Ge₂BiSbSe₅ (Cm), +0.5% uniaxial strain parallel to [100] by SevenNet-0 (machine-learned potential) → cell volume per atom 28.3 A^3/atom
ilmenite-type ZnGeO₃ by DFT (PBEsol) → cell volume per atom 9.9 A^3/atom
cubic ZnSe by DFT (r2SCAN) → cell volume per atom 22.7 A^3/atom; vs measured: volume 22.55 Å³/atom (diffraction)
PdNb₂Si₂ (Immm) by r2SCAN-L → cell volume per atom 15.3 A^3/atom
In₂AgCu₃Au₂ (C222) by hybrid DFT (HSE06) → cell volume per atom 16.5 A^3/atom
Mo₆Ta₂TiZr (Amm2), ε_biax = -1.5% in the (001) plane by EAM (force field) → cell volume per atom 16.4 A^3/atom
Hg₃MgS₄ (P4̄3m) by DFT (PBEsol) → cell volume per atom 24.7 A^3/atom
WY₂N₄ (Fddd) by PET-MAD-S 1.6+D3(BJ) (machine-learned potential) → cell volume per atom 14.8 A^3/atom
Al₄CuPdLa₂ (Amm2) by PET-MAD-S 1.6 (machine-learned potential) → cell volume per atom 20.9 A^3/atom
AuLaNaAs (F4̄3m) by PET-OMat-S (machine-learned potential) → cell volume per atom 24.5 A^3/atom
WO₃ (P4̄2₁m), ε_biax = +1.5% in the (001) plane by DFT (r2SCAN) → cell volume per atom 14.0 A^3/atom; vs measured: unstrained WO3 (P21/c): volume 13.22 Å³/atom (diffraction)
Cd2HgZnSeS3 (Pmm2) by DFT (PBEsol) → cell volume per atom 24.2 A^3/atom